{"formula": "CuAg₇", "sg": "Fm-3m, no. 225", "xc": "MACE-MPA-0 (machine-learned potential)", "bulk modulus B0 [GPa]": 87}
{"formula": "C₆H₆O₄", "sg": "P2₁, no. 4", "xc": "r²SCAN+D3(BJ)-ATM", "mean atomic volume [Å³ per atom]": 9.3, "experiment": "volume = 9.73 Å³/atom (173 K, diffraction)"}